Calculated properties

GeHf₂O₈Si in P2/m, No. 10 | GW (G0W0@PBEsol) | calculated bandgap energy 3.65 eV
BAlAsSb in R3m, at 4 GPa | rSCAN | calculated bandgap energy 0.00 eV
As₂In₄PSb in R3m, No. 160, -1.5% biaxial strain parallel to (0001) | DFT-PBE | calculated bandgap energy 0.00 eV
InGa3Al2P6 in P3m1 | SCAN | calculated bandgap energy 1.49 eV
KSrCO3F in P-6m2 | GW (G0W0@PBE) | calculated bandgap energy 6.68 eV [experimental value: optical gap 6.36 eV (single crystal, UV transmission cut-off wavelength)]
yuanjiangite (AuSn), +2% strain applied along the [11̄00] axis | PW91 | calculated bandgap energy 0.00 eV [experimental value: unstrained AuSn (B8_1, P63/mmc): band gap 0 eV (a metal, no gap)]
Si in I4/mmm, started as Immm | RPBE | calculated bandgap energy 0.00 eV [experimental value: Si (cubic, Fd-3m): band gap 1.11 eV]
AgGaO₂ in P6₃/mmc, No. 194, lattice fixed to that of AgAlO₂ | HSE06@PBE | calculated bandgap energy 2.19 eV [experimental value: unstrained AgGaO2 (α, delafossite, R-3m): band gap 2.38 eV]